Simulation summary

GaOTi$_3$ (Cmcm, No. 63) was studied in PBEsol+DMFT at 600 K with a fixed double counting, paramagnetic, where its paramagnet's gap by DMFT equals 0.0 eV, its mass enhancement by DMFT equals 1.24, its electronic heat capacity coefficient γ by DMFT, per formula unit equals 10.8 mJ/(mol K²), its instantaneous local moment by DMFT equals 1.61 μB and its lasting local moment by DMFT equals 0.17 μB. In the lab, GaOTi3 (Cmcm) shows a band gap of 0 eV (metallic, no gap).
Within PBEsol+DMFT at 600 K with a fixed double counting, paramagnetic, Al$_6$CrFeHf$_4$ (P$\bar{3}$m1, No. 164) (double counting: fixed, bands: pbesol, kelvin: 600) is found to have a paramagnet's gap by DMFT of 0.0 eV, a mass enhancement by DMFT of 2.03, an electronic heat capacity coefficient γ by DMFT, per formula unit of 37.4 mJ/(mol K²), a lasting local moment by DMFT of 1.65 μB and an instantaneous local moment by DMFT of 2.63 μB.
AgNiO3 (R-3) (double counting: fixed, bands: r2scan, kelvin: 600) was studied in r2SCAN+DMFT at 600 K with a fixed double counting, paramagnetic, where its paramagnet's gap by DMFT equals 0.0 eV, its mass enhancement by DMFT equals 1.31, its electronic heat capacity coefficient γ by DMFT, per formula unit equals 11.3 mJ/(mol K²), its paramagnet's largest lasting local moment along one axis by DMFT equals 0.19 μB and its largest instantaneous local moment along one axis by DMFT equals 1.22 μB.
Within PBEsol+DMFT at 600 K with a fixed double counting, paramagnetic, Co$_5$In$_{11}$Ni$_2$ (C2, No. 5) (double counting: fixed, bands: pbesol, kelvin: 600) is found to have a paramagnet's gap by DMFT of 0.0 eV, a mass enhancement by DMFT of 2.16, an electronic heat capacity coefficient γ by DMFT, per formula unit of 128.3 mJ/(mol K²), a paramagnet's largest lasting local moment along one axis by DMFT of 0.93 μB and a largest instantaneous local moment along one axis by DMFT of 1.60 μB.
CCo$_3$Ni$_3$ (P31m, No. 157) (double counting: fixed, bands: pbesol, kelvin: 600) was studied in PBEsol+DMFT at 600 K with a fixed double counting, paramagnetic, where its paramagnet's gap by DMFT equals 0.0 eV, its mass enhancement by DMFT equals 1.91, its electronic heat capacity coefficient γ by DMFT, per formula unit equals 79.9 mJ/(mol K²), its paramagnet's largest lasting local moment along one axis by DMFT equals 0.64 μB and its largest instantaneous local moment along one axis by DMFT equals 1.56 μB.
GaMn$_3$Zr$_2$ (P6$_3$/mmc, No. 194) (double counting: fixed, bands: r2scan, kelvin: 600) was studied in r2SCAN+DMFT at 600 K with a fixed double counting, paramagnetic, where its paramagnet's gap by DMFT equals 0.0 eV, its mass enhancement by DMFT equals 1.36, its electronic heat capacity coefficient γ by DMFT, per formula unit equals 12.4 mJ/(mol K²), its paramagnet's largest lasting local moment along one axis by DMFT equals 0.33 μB and its largest instantaneous local moment along one axis by DMFT equals 1.99 μB.
CoGa2Al (Cmcm) was studied in PBEsol+DMFT at 600 K with a fixed double counting, paramagnetic, where its paramagnet's gap by DMFT equals 0.0 eV, its mass enhancement by DMFT equals 1.34, its electronic heat capacity coefficient γ by DMFT, per formula unit equals 4.9 mJ/(mol K²), its largest instantaneous local moment along one axis by DMFT equals 1.35 μB and its paramagnet's largest lasting local moment along one axis by DMFT equals 0.19 μB.
Within PBEsol+DMFT at 600 K with a fixed double counting, paramagnetic, CoKNiTe$_2$ (I$\bar{4}$m2, No. 119) (double counting: fixed, bands: pbesol, kelvin: 600) is found to have a paramagnet's gap by DMFT of 0.0 eV, a mass enhancement by DMFT of 2.20, an electronic heat capacity coefficient γ by DMFT, per formula unit of 29.7 mJ/(mol K²), a paramagnet's largest lasting local moment along one axis by DMFT of 1.10 μB and a largest instantaneous local moment along one axis by DMFT of 1.68 μB.
Ba$_2$MoO$_6$Tc (Fm$\bar{3}$m, No. 225) (u: 4.2, double counting: following, bands: r2scan, kelvin: 600) was studied in r2SCAN+DMFT at 600 K with U = 4.2 eV, paramagnetic, where its paramagnet's gap by DMFT equals 0.0 eV, its paramagnet's largest lasting local moment along one axis by DMFT equals 1.67 μB and its largest instantaneous local moment along one axis by DMFT equals 2.29 μB.
Fe2TiGa (Fm-3m) (double counting: fixed, bands: pbesol, kelvin: 600) was studied in PBEsol+DMFT at 600 K with a fixed double counting, paramagnetic, where its paramagnet's gap by DMFT equals 0.0 eV, its mass enhancement by DMFT equals 1.70, its electronic heat capacity coefficient γ by DMFT, per formula unit equals 22.8 mJ/(mol K²), its paramagnet's largest lasting local moment along one axis by DMFT equals 0.59 μB and its largest instantaneous local moment along one axis by DMFT equals 1.85 μB.
Within PBEsol+DMFT at 600 K with a fixed double counting, paramagnetic, MnCoSi2 (P21) (double counting: fixed, bands: pbesol, kelvin: 600) is found to have a paramagnet's gap by DMFT of 0.0 eV, a mass enhancement by DMFT of 1.61, an electronic heat capacity coefficient γ by DMFT, per formula unit of 11.1 mJ/(mol K²), a paramagnet's largest lasting local moment along one axis by DMFT of 0.60 μB and a largest instantaneous local moment along one axis by DMFT of 1.92 μB.
Ac$_3$Fe$_2$Ge$_6$ (P$\bar{4}$m2, No. 115) (double counting: fixed, bands: r2scan, kelvin: 600) was studied in r2SCAN+DMFT at 600 K with a fixed double counting, paramagnetic, where its paramagnet's gap by DMFT equals 0.0 eV, its paramagnet's largest lasting local moment along one axis by DMFT equals 1.10 μB and its largest instantaneous local moment along one axis by DMFT equals 2.06 μB.
Within r2SCAN+DMFT at 600 K with a fixed double counting, paramagnetic, CrHf$_3$V$_8$ (P3m1, No. 156) is found to have a paramagnet's gap by DMFT of 0.0 eV, a mass enhancement by DMFT of 1.21, an instantaneous local moment by DMFT of 2.03 μB and a lasting local moment by DMFT of 0.47 μB.
Pd$_8$TiV$_3$ (Pmmm, No. 47) (double counting: fixed, bands: r2scan, kelvin: 600) was studied in r2SCAN+DMFT at 600 K with a fixed double counting, paramagnetic, where its paramagnet's gap by DMFT equals 0.0 eV, its mass enhancement by DMFT equals 1.41 and its paramagnet's largest lasting local moment along one axis by DMFT equals 0.64 μB.
Within PBEsol+DMFT at 600 K with a fixed double counting, paramagnetic, FePZr (P$\bar{6}$2m, No. 189) (double counting: fixed, bands: pbesol, kelvin: 600) is found to have a paramagnet's gap by DMFT of 0.0 eV, a mass enhancement by DMFT of 3.02, an electronic heat capacity coefficient γ by DMFT, per formula unit of 41.3 mJ/(mol K²), a paramagnet's largest lasting local moment along one axis by DMFT of 1.16 μB and a largest instantaneous local moment along one axis by DMFT of 1.99 μB.
CGa$_2$Mn$_2$ (P6$_3$/mmc, No. 194) (double counting: fixed, bands: r2scan, kelvin: 600) was studied in r2SCAN+DMFT at 600 K with a fixed double counting, paramagnetic, where its paramagnet's gap by DMFT equals 0.0 eV and its largest instantaneous local moment along one axis by DMFT equals 2.30 μB.
Ge$_2$Mn$_4$Nb$_7$W (Pmm2, No. 25) (double counting: fixed, bands: r2scan, kelvin: 600) was studied in r2SCAN+DMFT at 600 K with a fixed double counting, paramagnetic, where its paramagnet's gap by DMFT equals 0.0 eV, its mass enhancement by DMFT equals 1.50, its electronic heat capacity coefficient γ by DMFT, per formula unit equals 34.9 mJ/(mol K²), its paramagnet's largest lasting local moment along one axis by DMFT equals 0.76 μB and its largest instantaneous local moment along one axis by DMFT equals 2.15 μB.
AuPdV (Imm2, No. 44) (double counting: fixed, bands: pbesol, kelvin: 600) was studied in PBEsol+DMFT at 600 K with a fixed double counting, paramagnetic, where its paramagnet's gap by DMFT equals 0.0 eV, its mass enhancement by DMFT equals 1.55, its electronic heat capacity coefficient γ by DMFT, per formula unit equals 7.7 mJ/(mol K²), its paramagnet's largest lasting local moment along one axis by DMFT equals 0.64 μB and its largest instantaneous local moment along one axis by DMFT equals 2.11 μB.
Within r2SCAN+DMFT at 600 K with a fixed double counting, paramagnetic, Pd$_3$Se$_4$ (Fd$\bar{3}$m, No. 227) is found to have a paramagnet's gap by DMFT of 0.0 eV, a mass enhancement by DMFT of 1.06, an electronic heat capacity coefficient γ by DMFT, per formula unit of 7.6 mJ/(mol K²), a largest instantaneous local moment along one axis by DMFT of 0.98 μB and a paramagnet's largest lasting local moment along one axis by DMFT of 0.05 μB.
Within r2SCAN+DMFT at 600 K, paramagnetic, cubic perovskite SrCoO3 (Pm-3m) (double counting: following, bands: r2scan, kelvin: 600) is found to have a paramagnet's gap by DMFT of 0.0 eV, a lasting local moment by DMFT of 0.91 μB and an instantaneous local moment by DMFT of 1.55 μB.
Within PBEsol+DMFT at 600 K with a fixed double counting, paramagnetic, HfTa3Mn3Fe4Zn (P3m1) (double counting: fixed, bands: pbesol, kelvin: 600) is found to have a paramagnet's gap by DMFT of 0.0 eV, a mass enhancement by DMFT of 1.92, an electronic heat capacity coefficient γ by DMFT, per formula unit of 87.1 mJ/(mol K²), a paramagnet's largest lasting local moment along one axis by DMFT of 0.86 μB and a largest instantaneous local moment along one axis by DMFT of 2.20 μB.
Th$_2$MnCoC$_2$H$_2$ (P4$_2$/mnm, No. 136) (double counting: fixed, bands: r2scan, kelvin: 600) was studied in r2SCAN+DMFT at 600 K with a fixed double counting, paramagnetic, where its paramagnet's gap by DMFT equals 0.0 eV, its paramagnet's largest lasting local moment along one axis by DMFT equals 0.55 μB and its largest instantaneous local moment along one axis by DMFT equals 1.96 μB.
Within PBEsol+DMFT at 600 K with a fixed double counting, paramagnetic, CoN$_8$Ti$_7$ (Fm$\bar{3}$m, No. 225) (double counting: fixed, bands: pbesol, kelvin: 600) is found to have a paramagnet's gap by DMFT of 0.0 eV, a paramagnet's largest lasting local moment along one axis by DMFT of 1.93 μB and a largest instantaneous local moment along one axis by DMFT of 2.09 μB.
Within r2SCAN+DMFT at 600 K with a fixed double counting, paramagnetic, inverse Heusler CoFe$_2$Ge is found to have a paramagnet's gap by DMFT of 0.0 eV, a largest instantaneous local moment along one axis by DMFT of 2.70 μB and a paramagnet's largest lasting local moment along one axis by DMFT of 2.46 μB.
Within PBEsol+DMFT at 600 K with a fixed double counting, paramagnetic, FePd$_3$Si$_2$ (P2$_1$/m, No. 11) (double counting: fixed, bands: pbesol, kelvin: 600) is found to have a paramagnet's gap by DMFT of 0.0 eV, a mass enhancement by DMFT of 2.86, an electronic heat capacity coefficient γ by DMFT, per formula unit of 29.4 mJ/(mol K²), a paramagnet's largest lasting local moment along one axis by DMFT of 1.34 μB and a largest instantaneous local moment along one axis by DMFT of 2.06 μB.
Within PBEsol+DMFT at 600 K with a fixed double counting, paramagnetic, P$_3$PdSi$_2$ (Imm2, No. 44) is found to have a paramagnet's gap by DMFT of 0.0 eV, a mass enhancement by DMFT of 1.03, an electronic heat capacity coefficient γ by DMFT, per formula unit of 1.7 mJ/(mol K²), a largest instantaneous local moment along one axis by DMFT of 0.75 μB and a paramagnet's largest lasting local moment along one axis by DMFT of 0.02 μB.
Nb2Mn3Al (P63/mmc) (double counting: fixed, bands: pbesol, kelvin: 600) was studied in PBEsol+DMFT at 600 K with a fixed double counting, paramagnetic, where its paramagnet's gap by DMFT equals 0.0 eV, its mass enhancement by DMFT equals 2.56, its electronic heat capacity coefficient γ by DMFT, per formula unit equals 73.2 mJ/(mol K²), its paramagnet's largest lasting local moment along one axis by DMFT equals 1.34 μB and its largest instantaneous local moment along one axis by DMFT equals 2.43 μB.
Within PBEsol+DMFT at 600 K, paramagnetic, Sr2Ru3O9 (I23) (double counting: following, bands: pbesol, kelvin: 600) is found to have a paramagnet's gap by DMFT of 0.0 eV, a mass enhancement by DMFT of 1.88, an electronic heat capacity coefficient γ by DMFT, per formula unit of 34.7 mJ/(mol K²), a paramagnet's largest lasting local moment along one axis by DMFT of 0.67 μB and a largest instantaneous local moment along one axis by DMFT of 1.76 μB.
Co$_7$Cr$_3$Ga$_6$ (P4/mmm, No. 123) was studied in PBEsol+DMFT at 600 K with a fixed double counting, paramagnetic, where its paramagnet's gap by DMFT equals 0.0 eV, its mass enhancement by DMFT equals 1.70, its electronic heat capacity coefficient γ by DMFT, per formula unit equals 58.1 mJ/(mol K²), its instantaneous local moment by DMFT equals 2.18 μB and its lasting local moment by DMFT equals 0.70 μB.
Within r2SCAN+DMFT at 600 K with a fixed double counting, paramagnetic, Mn$_2$PRu (P4/mmm, No. 123) (double counting: fixed, kelvin: 600) is found to have a paramagnet's gap by DMFT of 0.0 eV and a largest instantaneous local moment along one axis by DMFT of 3.07 μB.
Co$_2$Ga$_4$Mn (Cmmm, No. 65) (double counting: fixed, kelvin: 600) was studied in r2SCAN+DMFT at 600 K with a fixed double counting, paramagnetic, where its paramagnet's gap by DMFT equals 0.0 eV, its paramagnet's largest lasting local moment along one axis by DMFT equals 2.31 μB and its largest instantaneous local moment along one axis by DMFT equals 2.83 μB.
Al$_5$C$_6$CrTa$_{12}$ (P$\bar{6}$2m, No. 189) (double counting: fixed, bands: r2scan, kelvin: 600) was studied in r2SCAN+DMFT at 600 K with a fixed double counting, paramagnetic, where its paramagnet's gap by DMFT equals 0.0 eV, its mass enhancement by DMFT equals 1.20, its electronic heat capacity coefficient γ by DMFT, per formula unit equals 31.2 mJ/(mol K²), its paramagnet's largest lasting local moment along one axis by DMFT equals 0.78 μB and its largest instantaneous local moment along one axis by DMFT equals 2.17 μB.